- Be3NbN3 (P63/mmc): HSE06 computed minimum vertical gap between the valence and conduction bands 2.20 eV
- zinc beryllium nitride (ZnBe2N2) (I-4m2): BEEF-vdW computed minimum vertical gap between the valence and conduction bands 2.30 eV
- Ga2SnSe3 (P3m1): HSE06 computed minimum vertical gap between the valence and conduction bands 1.57 eV
- copper titanium telluride (Cu4TiTe4) (R3m): HSE06 computed minimum vertical gap between the valence and conduction bands 0.49 eV
- potassium sodium cadmium telluride (KNaCdTe2) (P2/m): HSE06 computed minimum vertical gap between the valence and conduction bands 2.02 eV
- rubidium technetium bromide (Rb2TcBr6) (Fm-3m): r²SCAN computed minimum vertical gap between the valence and conduction bands 1.86 eV
- ilmenite-type CdTiO3: HSE06 computed minimum vertical gap between the valence and conduction bands 4.79 eV [experiment: CdTiO3 (R-3): band gap 3.98 eV (film, 125.07 nm, UV-Vis transmission)]
- NbSeIBr2 (P2/c): HSE06 computed minimum vertical gap between the valence and conduction bands 1.70 eV
- KZn4AsP2 (P4/mmm): r²SCANh computed minimum vertical gap between the valence and conduction bands 1.14 eV, theoretical density 4.38 g/cm³, energy relative to the most stable decomposition products 24 meV atom⁻¹
- calcium magnesium iron hydride (CaMgFeH6) (P-3m1): PBE computed minimum vertical gap between the valence and conduction bands 1.46 eV
- radium barium antimonide (RaBa2Sb2) (Pnma): HSE06 computed minimum vertical gap between the valence and conduction bands 1.00 eV
- Lu4B2O9 (P21/c): PBE0 computed minimum vertical gap between the valence and conduction bands 7.33 eV, theoretical density 8.43 g/cm³, energy relative to the most stable decomposition products 30 meV atom⁻¹